First-principles data

r²SCAN gives IrSn2 in Fm-3m, No. 225 a mean atomic volume of 22 Å^3/atom. When it is measured, the volume is 21.22 Å³/atom (diffraction). r²SCAN predicts that RbTlO(CO3) in Pm has a mean atomic volume of 15 Å^3/atom. r2SCAN+rVV10 gives Ba3Pt2Sb2 in R-3m, No. 166 a mean atomic volume of 37 Å^3/atom. r²SCAN predicts that ordered LiCd0.5Zn0.5P in P-4m2, No. 115 has a mean atomic volume of 17 Å^3/atom. r²SCAN gives GeLiMgPd in F-43m, No. 216 a mean atomic volume of 15 Å^3/atom. HSE gives AlNaS2 in R-3m, No. 166 a mean atomic volume of 18 Å^3/atom. r²SCAN gives BiMnNa in P4/nmm, No. 129 a mean atomic volume of 26 Å^3/atom. r²SCAN gives B2 potassium bromide a mean atomic volume of 31 Å^3/atom. Experiment gives KBr (Fm-3m) a volume of 35.94 Å³/atom (diffraction). r²SCAN gives WBeP2 in R3m a mean atomic volume of 15 Å^3/atom. HSE06+D3 gives Li2ThP2 in P-3m1 a mean atomic volume of 19 Å^3/atom. r²SCAN predicts that TaBe2 in P6/mmm has a mean atomic volume of 11 Å^3/atom. r2SCAN+rVV10 predicts that BiTaO4 (bismuth tantalate) in C2/c, No. 15 has a mean atomic volume of 13 Å^3/atom. Experiment gives BiTaO4 (Pnna) a volume of 13.72 Å³/atom (diffraction). DFT-LDA predicts that Ca2SbTe4Tl in Cmmm, No. 65 has a mean atomic volume of 31 Å^3/atom. r²SCAN predicts that Ni3CdZn2 in P4/mmm has a mean atomic volume of 13 Å^3/atom. r²SCAN gives AgHPd3 in Pm-3m, No. 221 a mean atomic volume of 13 Å^3/atom. GGA-PBEsol predicts that Au2Ga2Te in I4/mmm has a mean atomic volume of 20 Å^3/atom.